DFT (PBE) gives RuNbO4 (space group Cmmm, No. 65) a density of states within about 0.4 eV of the Fermi level of 0.653 states/eV per atom.

DFT (PBE) gives a Sn_As center (site 2 of 2) in NbMoAs2 (space group P-3m1, No. 164) (sublattice concentration 1/16) a density of states within about 0.4 eV of the Fermi level of 0.488 states/eV per atom.

rVV10 predicts that a 2D slab of CdNiCl4 (space group C2/m, No. 12) (layer count 2) has a net magnetic moment of 0.3 μB/atom.

DFT (PBEsol) predicts that a (100)-cut slab of Co4Pd3 (≈10-Å-thick layer, film plane {211} in the underlying cubic frame) has a work function of 4.7 eV.

DFT-LDA gives a Ge_C center in 2H-SiC (sublattice concentration 1/18) a substitution energy of 4.1 eV.

HSE06 hybrid DFT predicts that the (11-20) surface of CdZnO2 (space group R3m) (6.9 Å film) has a theoretical band gap of 2.2 eV.

PBE+D3(BJ) predicts that a 2D slab of PtS2 (space group P-3m1, No. 164) (1-layer slab) has a formation energy of -0.3 eV/atom.

SevenNet-0+D3(BJ) (machine-learned potential) gives a neutral V_P center (next to 3 Al and 1 In) in InAl2P2As (space group P3m1, No. 156) (24-site supercell, all Δμ = 0 relative to the elemental phases) a formation energy of 3.0 eV.

DFT (PBE) gives a neutral V_Ta center (site 2 of 3) in ZrTa5C6 (space group P-3m1, No. 164) (36-site supercell, all Δμ = 0 relative to the elemental phases) (remark: doubtful) a formation energy of 4.1 eV.

HSE06@PBE gives a sheet of HfSSe (space group P3m1) (2 layers) an electron affinity of 4.7 eV.

revPBE+D3(BJ) gives the (110) surface of rock-salt InN (space group Fm-3m) (4.9 Å film) (remark: doubtful: it includes the strain energy of another functional's geometry) a surface energy of 2.1 J/m2.

r2SCAN meta-GGA gives the (0001) surface of LuAl3 (space group P63/mmc) (6.9 Å film) a surface energy of 1.3 J/m2.

DFT (PBEsol) predicts that Ge has a volume of 23 Å³/atom. In experiments on it, the volume is 22.64 Å³/atom (298 K, diffraction).

r2SCAN meta-GGA predicts that Si2GeC (space group P-4m2, No. 115) has a density of states within about 0.4 eV of the Fermi level of 0.160 states/eV per atom.

r2SCAN meta-GGA predicts that the Ca2Au2Pb (100) surface (space group P4/mbm, No. 127) (4.0 Å thick layer) (remark: doubtful: it includes the strain energy of another functional's geometry) has a surface energy of 0.8 J/m2.

DFT-LDA predicts that Zr2CS MAX phase has a density of states within about 0.4 eV of the Fermi level of 0.198 states/eV per atom.

HSE06@PBE gives the ordered Ge0.25Si0.75 (010) surface (space group Pmc2_1, No. 26) (film thickness: 6.7 Å, termination: H) an electron affinity of 3.2 eV.

rev-vdW-DF2 gives a 2D slab of SnBiInTe4 (space group R3m, No. 160) (1-layer slab) (remark: doubtful) an electron affinity of 4.7 eV.

DFT (PBEsol) gives the BeCd4Se2Te3 (010) surface (space group Cm, No. 8) (8.6 Å thick layer) a theoretical smallest direct gap of 1.594 eV.

DFT (PBEsol) predicts that BaSr2Cl6 (space group P-6, No. 174) has a mean electronic relative permittivity of 3.415, a long-wavelength refractive index (mean over directions) of 1.848 and a birefringence (extraordinary less ordinary index) of -0.026.

r2SCAN+D3(BJ) predicts that a 2D slab of HfPtS4 (space group C2/m, No. 12) (layer count 2) has a cleavage energy of 0.3 J/m2.

DFT (PBEsol) predicts that the Nb2Cr2CN (110) surface (space group P4mm, No. 99) (6.4 Å thick layer) has a surface energy of 2.2 J/m2.

DFT-LDA predicts that Fe (space group Im-3m, No. 229) has a lattice constant a of 2.750 Å, a density of 8.916 g/cm³, a mean distance to the nearest neighbour of 2.382 Å and a shortest distance between two atoms of 2.382 Å. Experimentally, it has a = 2.866 Å (α) and a density of 7870 kg/m³ (at STP).

PBE0@PBE predicts that the ilmenite-type MgGeO3 (0001) surface (9.2 Å thick layer) has an electron affinity of 1.3 eV.

PBE+D3(BJ) gives ordered In0.75Ga0.25Se (space group Pm, No. 6) a mean spacing of the layers of 8.207 Å.

PET-OMat-S (machine-learned potential) predicts that the marcasite FeTe2 (010) surface (space group Pnnm, No. 58) (15.4 Å thick layer) has a surface energy of 0.7 J/m2.

r2SCAN meta-GGA gives the TiVO4 (100) surface (space group Cmmm, No. 65) (12.9 Å thick layer) a largest spin moment on one atom of 1.028 μB.

DFT (PBEsol) gives the HfSiO (100) surface (space group P4/nmm, No. 129) (4.9 Å thick layer) a theoretical band gap of 0.0 eV.

PW91 predicts that the CuInO2 (11-20) surface (space group R3m, No. 160) (5.1 Å thick layer) has a work function of 4.7 eV.

DFT (PBEsol) gives purple plague (AuAl2) a density of states within about 0.4 eV of the Fermi level of 0.316 states/eV per atom.

DFT (PBEsol) predicts that the LaSi2TaO8 (100) surface (space group I-4m2, No. 119) (6.9 Å thick layer) has a theoretical smallest direct gap of 3.283 eV.

HSE06@PBE gives the K4ZnP2 (11-20) surface (space group R-3m, No. 166) (5.6 Å thick layer) a theoretical smallest direct gap of 1.113 eV.